Calculated properties

tetragonal Ag3NaBr3I (P4/mmm) / vdW-DF-cx / calculated energy band gap 0.69 eV
ZnGa6SnN8 (P-42m), on the lattice of ZnAl6SnN8 / HISS / calculated energy band gap 3.23 eV
PtMn (Pm-3m) / r²SCAN+SOC (remark: not the ground state) / calculated energy band gap 0.00 eV [lab value: PtMn (P4/mmm): band gap 0 eV (metallic, no gap)]
rhombohedral In4PAsSb2 (R3m), at 2 GPa / HSE06 / calculated energy band gap 0.00 eV
SiSn (P3m1) / vdW-DF-cx / calculated energy band gap 0.00 eV
tetragonal Zn2Y2AsSbO2 (P4mm) / LDA / calculated energy band gap 0.55 eV
orthorhombic GaBNAs (Amm2) / vdW-DF / calculated energy band gap 1.84 eV
rhombohedral GaAlSrB2O7 (R3), +3% biaxial strain in the (0001) plane / optB88-vdW / calculated energy band gap 3.97 eV
tetragonal PbSnCd2As4 (I-42m) / BEEF-vdW / calculated energy band gap 0.00 eV
Ta5V2 (R-3m) / HSE06 / calculated energy band gap 0.00 eV
tetragonal Cs2BrIF2 (I4mm) / WC / calculated energy band gap 2.09 eV
trigonal SnTaZrS6 (P3m1) / rev-vdW-DF2 / calculated energy band gap 0.00 eV
Sr2OBrI (C2/m) / HSE06 / calculated energy band gap 4.77 eV
trigonal Ga2Li2ScCa (P-3m1) / HSE06 / calculated energy band gap 0.00 eV
orthorhombic Na3AsS4 (Pmn21) / r²SCANh+SOC / calculated energy band gap 3.38 eV
monoclinic PtSn2S3Se3 (Cm), +1% biaxial strain in the (001) plane / DD-r²SCANH / calculated energy band gap 1.61 eV